Compound, Space group, observed, Functional, Remark, Result
CoAu₃Cu₂Sn₆, No. 164, -, PET-OMat-S (machine-learned potential), -, G_Hill 22.99 GPa; Young's modulus (Voigt–Reuss–Hill average) 62.87 GPa; single-crystal elastic constant C11 99.33 GPa; single-crystal elastic constant C12 70.09 GPa; single-crystal elastic constant C13 61.16 GPa; single-crystal elastic constant C33 127.8 GPa
Sn₃Si₅, No. 38, -, PET-OMat-S (machine-learned potential), -, G_Hill 34.25 GPa; Young's modulus (Voigt–Reuss–Hill average) 86.09 GPa; Poisson's ratio (Voigt–Reuss–Hill average) 0.257; empirical Vickers hardness estimate 5.172 GPa; longitudinal wave velocity of the polycrystalline aggregate 5.106 km/s; transverse elastic wave velocity in the polycrystal 2.921 km/s
In₄AlGaN₆, No. 8, -, r²SCAN+D3(BJ)-ATM, -, G_Hill 71.84 GPa; Young's modulus (Voigt–Reuss–Hill average) 187.6 GPa; maximum zone-centre vibrational frequency of the computational cell 703.2 cm^-1; excess enthalpy over a mechanical mixture of Cm In₂AlN₃ and Cm In₂GaN₃ 1.049 meV atom⁻¹; Poisson's ratio (Voigt–Reuss–Hill average) 0.305; empirical Vickers hardness estimate 10.85 GPa
TiW4, C2/m, -, EAM (force field), -, G_Hill 124.3 GPa; Young's modulus (Voigt–Reuss–Hill average) 318.0 GPa
TaVTe₅Se₃, No. 1, -, PET-OMat-S (machine-learned potential), -, G_Hill 20.96 GPa; Young's modulus (Voigt–Reuss–Hill average) 53.10 GPa; maximum zone-centre vibrational frequency of the computational cell 259.8 cm^-1; excess enthalpy over a mechanical mixture of P422 TaVTe₈ and P422 TaVSe₈ -11.97 meV atom⁻¹
In2GaAlSb3As, Pmm2, -, PET-OMat-S (machine-learned potential), -, G_Hill 23.64 GPa; Young's modulus (Voigt–Reuss–Hill average) 60.08 GPa; maximum zone-centre vibrational frequency of the computational cell 292.8 cm^-1; excess enthalpy over a mechanical mixture of Pmm2 In₂GaAlSb₄ and Pmm2 In₂GaAlAs₄ 20.64 meV atom⁻¹; Poisson's ratio (Voigt–Reuss–Hill average) 0.271; empirical Vickers hardness estimate 3.570 GPa
Hg₂Zn₃S₅, No. 160, -, PET-OMat-S (machine-learned potential), -, G_Hill 23.57 GPa; Young's modulus (Voigt–Reuss–Hill average) 62.36 GPa; Poisson's ratio (Voigt–Reuss–Hill average) 0.323; longitudinal wave velocity of the polycrystalline aggregate 4.036 km/s; transverse elastic wave velocity in the polycrystal 2.065 km/s; elastic Debye temperature θ_D 243.0 K
Cu₂GaAlO₄, No. 58, -, MACE-MPA-0+D3(BJ) (machine-learned potential), -, G_Hill 62.90 GPa; Young's modulus (Voigt–Reuss–Hill average) 166.9 GPa; maximum zone-centre vibrational frequency of the computational cell 731.4 cm^-1; Poisson's ratio (Voigt–Reuss–Hill average) 0.327; longitudinal wave velocity of the polycrystalline aggregate 6.589 km/s; transverse elastic wave velocity in the polycrystal 3.343 km/s
B6N3As2P, P31m, -, PBE, -, G_Hill 133.5 GPa; Young's modulus (Voigt–Reuss–Hill average) 324.9 GPa; maximum zone-centre vibrational frequency of the computational cell 945.2 cm^-1; Poisson's ratio (Voigt–Reuss–Hill average) 0.217; empirical Vickers hardness estimate 20.16 GPa; longitudinal wave velocity of the polycrystalline aggregate 9.403 km/s
Na2TaNbO6, P4/m, -, MACE-MPA-0 (machine-learned potential), -, G_Hill 100.6 GPa; Young's modulus (Voigt–Reuss–Hill average) 240.6 GPa; maximum zone-centre vibrational frequency of the computational cell 880.1 cm^-1
Al₆GaBAs₈, No. 156, -, MACE-MPA-0 (machine-learned potential), -, G_Hill 32.37 GPa; Young's modulus (Voigt–Reuss–Hill average) 85.41 GPa; single-crystal elastic constant C11 123.7 GPa; single-crystal elastic constant C12 62.32 GPa; single-crystal elastic constant C13 45.25 GPa; single-crystal elastic constant C33 156.5 GPa
Ga4AsP3, P-43m, -, PBE, -, G_Hill 48.43 GPa; Young's modulus (Voigt–Reuss–Hill average) 118.8 GPa; excess enthalpy over a mechanical mixture of F-43m GaAs and F-43m GaP 7.357 meV atom⁻¹; Poisson's ratio (Voigt–Reuss–Hill average) 0.226; empirical Vickers hardness estimate 7.314 GPa; longitudinal wave velocity of the polycrystalline aggregate 5.637 km/s
Li₂TiMoO₆, No. 146, -, PET-MAD-S 1.6+D3(BJ) (machine-learned potential), -, G_Hill 59.33 GPa; Young's modulus (Voigt–Reuss–Hill average) 150.8 GPa; single-crystal elastic constant C11 206.4 GPa; single-crystal elastic constant C12 55.50 GPa; single-crystal elastic constant C13 59.45 GPa; single-crystal elastic constant C33 225.0 GPa
Zn5S4Se, Imm2, -, PET-MAD-S 1.6 (machine-learned potential), -, G_Hill 33.43 GPa; Young's modulus (Voigt–Reuss–Hill average) 86.86 GPa; maximum zone-centre vibrational frequency of the computational cell 332.1 cm^-1; Poisson's ratio (Voigt–Reuss–Hill average) 0.299; longitudinal wave velocity of the polycrystalline aggregate 5.153 km/s; transverse elastic wave velocity in the polycrystal 2.758 km/s
MnFeNi, P3m1, "MnFeNi (alloy, Fm-3m): shear modulus 76.1 GPa (293 K)", MEAM (force field), -, G_Hill 55.27 GPa; Young's modulus (Voigt–Reuss–Hill average) 149.1 GPa; single-crystal elastic constant C11 262.2 GPa; single-crystal elastic constant C12 126.8 GPa; single-crystal elastic constant C13 109.4 GPa; single-crystal elastic constant C33 263.9 GPa
Mg₂Cd₂Te₃Se, No. 5, -, PET-OMat-S (machine-learned potential), -, G_Hill 13.01 GPa; Young's modulus (Voigt–Reuss–Hill average) 34.89 GPa; maximum zone-centre vibrational frequency of the computational cell 262.5 cm^-1; excess enthalpy over a mechanical mixture of I-42d MgCdTe₂ and I-42d MgCdSe₂ 6.842 meV atom⁻¹; Poisson's ratio (Voigt–Reuss–Hill average) 0.341; longitudinal wave velocity of the polycrystalline aggregate 3.437 km/s
Pt₂GeSi, No. 51, -, PET-OMat-S (machine-learned potential), -, G_Hill 46.90 GPa; Young's modulus (Voigt–Reuss–Hill average) 127.8 GPa; Poisson's ratio (Voigt–Reuss–Hill average) 0.363; longitudinal wave velocity of the polycrystalline aggregate 4.106 km/s; transverse elastic wave velocity in the polycrystal 1.904 km/s; elastic Debye temperature θ_D 254.7 K
BaMg₂PbSb, No. 25, -, PET-OMat-S (machine-learned potential), -, G_Hill 15.55 GPa; Young's modulus (Voigt–Reuss–Hill average) 40.34 GPa; maximum zone-centre vibrational frequency of the computational cell 239.8 cm^-1; Poisson's ratio (Voigt–Reuss–Hill average) 0.297; longitudinal wave velocity of the polycrystalline aggregate 3.123 km/s; transverse elastic wave velocity in the polycrystal 1.677 km/s
Hg₂Zn₂Se₂TeS, No. 160, -, PBE, "doubtful: the k-mesh, or the interpolation on it, may be too coarse", G_Hill 14.19 GPa; Young's modulus (Voigt–Reuss–Hill average) 38.59 GPa; single-crystal elastic constant C11 63.15 GPa; single-crystal elastic constant C12 40.11 GPa; Poisson's ratio (Voigt–Reuss–Hill average) 0.360; longitudinal wave velocity of the polycrystalline aggregate 3.188 km/s
Zr₂CSe, No. 166, -, PET-MAD-S 1.6 (machine-learned potential), -, G_Hill 99.33 GPa; Young's modulus (Voigt–Reuss–Hill average) 242.4 GPa; single-crystal elastic constant C11 266.1 GPa; single-crystal elastic constant C12 74.25 GPa; single-crystal elastic constant C13 79.84 GPa; single-crystal elastic constant C33 300.9 GPa
Ba₂SrZr₂SnO₉, No. 65, -, MACE-MPA-0 (machine-learned potential), -, G_Hill 72.30 GPa; Young's modulus (Voigt–Reuss–Hill average) 185.8 GPa; maximum zone-centre vibrational frequency of the computational cell 721.8 cm^-1; Poisson's ratio (Voigt–Reuss–Hill average) 0.285; longitudinal wave velocity of the polycrystalline aggregate 6.333 km/s; transverse elastic wave velocity in the polycrystal 3.474 km/s
MnCoSn2O6, R3, -, rigid-ion Morse (force field), not the ground state, G_Hill 71.49 GPa; Young's modulus (Voigt–Reuss–Hill average) 184.2 GPa; maximum zone-centre vibrational frequency of the computational cell 753.2 cm^-1; excess enthalpy over a mechanical mixture of R32 CoSnO₃ and R32 MnSnO₃ -0.438 meV atom⁻¹
Bi2AlRuO6, R-3, -, SevenNet-l3i5 (machine-learned potential), -, G_Hill 50.74 GPa; Young's modulus (Voigt–Reuss–Hill average) 133.0 GPa; maximum zone-centre vibrational frequency of the computational cell 669.2 cm^-1; excess enthalpy over a mechanical mixture of R3c BiRuO₃ and R3c BiAlO₃ 33.77 meV atom⁻¹; Poisson's ratio (Voigt–Reuss–Hill average) 0.311; longitudinal wave velocity of the polycrystalline aggregate 4.538 km/s
CsRbZrF6, P3m1, -, PW91, -, G_Hill 12.91 GPa; Young's modulus (Voigt–Reuss–Hill average) 33.81 GPa; maximum zone-centre vibrational frequency of the computational cell 560.6 cm^-1; excess enthalpy over a mechanical mixture of P-3m1 Cs₂ZrF₆ and P-3m1 Rb₂ZrF₆ 4.259 meV atom⁻¹; Poisson's ratio (Voigt–Reuss–Hill average) 0.309; longitudinal wave velocity of the polycrystalline aggregate 3.345 km/s
In₄Sb₃P, No. 215, -, PBE, -, G_Hill 20.20 GPa; Young's modulus (Voigt–Reuss–Hill average) 51.99 GPa; maximum zone-centre vibrational frequency of the computational cell 257.7 cm^-1; excess enthalpy over a mechanical mixture of F-43m InSb and F-43m InP 34.63 meV atom⁻¹; Poisson's ratio (Voigt–Reuss–Hill average) 0.287; empirical Vickers hardness estimate 3.050 GPa
SnSiO₄, No. 20, -, SevenNet-0 (machine-learned potential), -, G_Hill 17.30 GPa; Young's modulus (Voigt–Reuss–Hill average) 30.28 GPa; maximum zone-centre vibrational frequency of the computational cell 1011 cm^-1; Poisson's ratio (Voigt–Reuss–Hill average) -0.125; longitudinal wave velocity of the polycrystalline aggregate 3.082 km/s; transverse elastic wave velocity in the polycrystal 2.297 km/s
In₄PN₃, No. 215, -, PET-OMAD-S (machine-learned potential), -, G_Hill 38.68 GPa; Young's modulus (Voigt–Reuss–Hill average) 103.6 GPa; excess enthalpy over a mechanical mixture of F-43m InP and F-43m InN 115.9 meV atom⁻¹; Poisson's ratio (Voigt–Reuss–Hill average) 0.339; empirical Vickers hardness estimate 5.841 GPa; longitudinal wave velocity of the polycrystalline aggregate 5.044 km/s
In₂SbP, No. 115, -, PBE, doubtful, G_Hill 19.94 GPa; Young's modulus (Voigt–Reuss–Hill average) 52.21 GPa; Poisson's ratio (Voigt–Reuss–Hill average) 0.309; longitudinal wave velocity of the polycrystalline aggregate 3.769 km/s; transverse elastic wave velocity in the polycrystal 1.981 km/s; elastic Debye temperature θ_D 209.4 K
BiSb₃Se₂TeS₃, No. 8, -, PET-OMAD-S+D3(BJ) (machine-learned potential), -, G_Hill 26.43 GPa; Young's modulus (Voigt–Reuss–Hill average) 66.76 GPa; maximum zone-centre vibrational frequency of the computational cell 270.1 cm^-1; excess enthalpy over a mechanical mixture of Cm BiSb₃Se₂Te₄ and Cm BiSb₃Se₂S₄ 35.91 meV atom⁻¹; Poisson's ratio (Voigt–Reuss–Hill average) 0.263
Mo₃Fe₃Al₂C₂, No. 115, -, MACE-MPA-0 (machine-learned potential), -, G_Hill 91.00 GPa; Young's modulus (Voigt–Reuss–Hill average) 240.8 GPa; single-crystal elastic constant C11 393.4 GPa; single-crystal elastic constant C12 145.5 GPa; single-crystal elastic constant C13 145.1 GPa; single-crystal elastic constant C33 382.5 GPa
Sn₃PbSe₄, No. 221, -, r²SCAN, -, G_Hill 30.30 GPa; Young's modulus (Voigt–Reuss–Hill average) 76.54 GPa; single-crystal elastic constant C11 133.2 GPa; single-crystal elastic constant C12 14.10 GPa; single-crystal elastic constant C44 18.58 GPa; Poisson's ratio (Voigt–Reuss–Hill average) 0.263
Ga4AlBi5, Imm2, -, PET-OMat-S (machine-learned potential), -, G_Hill 19.39 GPa; Young's modulus (Voigt–Reuss–Hill average) 49.28 GPa